First-principles data

| Formula | Symmetry | Case | Theory | Calculated band gap [eV] | lab value |
|---|---|---|---|---|---|
| GaAlPSb | R3m, rhombohedral | - | HSE06@PBE | 0.89 | - |
| stishovite (silica) | - | - | r²SCAN0 | 8.89 | optical gap 8.75 eV (single crystal, 290 K, optical absorption threshold) |
| Na5MnO5 | C2/c, monoclinic | spin polarisation off | r²SCAN | 0.00 | - |
| Cd2SSe | R3m, rhombohedral | - | PBE0@PBE | 2.22 | - |
| magnesium selenate (MgSeO4) | Cmcm, orthorhombic | - | HSE06@PBE | 5.06 | - |
| Zn2SnSe2Te | I4/mmm, tetragonal | keeping the Cd2SnSe2Te lattice | GGA-PBE | 0.00 | - |
| Sn3STe2 | I4/mmm, tetragonal | keeping the Zn3STe2 lattice | GGA-PBEsol | 0.00 | - |
| Ca2ZrRuO6 | P4/mmm, tetragonal | keeping the Sr2ZrRuO6 lattice | AM05 | 0.00 | - |
| MgLaScO4 | I4mm | - | r²SCAN | 3.21 | - |
| Ba2TiSnO6 | P4/mmm, tetragonal | -2% isotropic strain within the (001) plane | revPBE | 2.27 | - |
| Cd3HgS2Se2 | Pm, monoclinic | - | HSE06@PBE | 1.06 | - |
| CdSiNSb | P3m1, trigonal | - | PBE+D3 | 0.00 | - |
| rock-salt silver iodide | - | - | HSE06@PBE | 1.36 | AgI (cubic): band gap 2.8 eV |
| PtCoB2 | P21/m | on the lattice of FeCoB2 | GGA-PBEsol | 0.00 | - |
| InAl7N8 | Pm, monoclinic | - | PBEsol0 | 4.46 | - |
| germanium-I | - | under an applied pressure of 1.5 GPa | GW (G0W0 from PBE) | 0.87 | - |